formula, space group, system, expt., method, magnetic moment per atom [μB per atom]
HfVSe4, C2/m, -, -, GGA-PBE, 0.19
Fe3Al, -, "slab model of the (110) surface, roughly 8 Å in thickness, outermost Fe sites occupied by Ru", -, GGA-PBE, 0.93
CrBr3, R-3, "2D slab, 3 layers thick", -, rev-vdW-DF2, 0.75
cubic Sr2NiWO6, Fm-3m, -, -, GGA-PBE, 0.20
Fe3Co2Ni(110) slab, P4/mmm, thickness t = 6.1 Å, -, GGA-PBEsol, 2.15
V2CO2, I-4m2, -, -, PBE+D3(BJ), 0.14
CdMnCl4, P2/m, "2D slab, 1L nanosheet", -, rev-vdW-DF2, 0.83
2H-VS2, -, -, -, PBE+D3(BJ), 0.26
L12-ordered Fe3Pt(111) slab, -, thickness t = 4.2 Å, -, GGA-PBE, 2.27
FeB(001) slab, Cmcm, thickness t = 5.9 Å, -, GGA-PBEsol, 0.74
CoFe, Cmmm, -, Fe0.5Co0.5 (Pm-3m): saturation moment per atom = 2.42 μB (magnetization), GGA-PBE, 2.22
CoO, -, "slab model of the (001) surface, roughly 12 Å in thickness, outermost Co sites occupied by Mg", -, LDA, 0.96
Fe4SeTe3, Amm2, "2D slab, 1L nanosheet", -, PBE+D3(BJ), 0.95
NbCrP, Pnma, -, -, GGA-PBE, 0.47
Fe3Pd, Cmmm, "(010) surface, 4.2 Å film", -, GGA-PBE, 2.21
half-Heusler NiMnSb(110) slab, F-43m, thickness t = 4.1 Å, -, r²SCAN, 1.37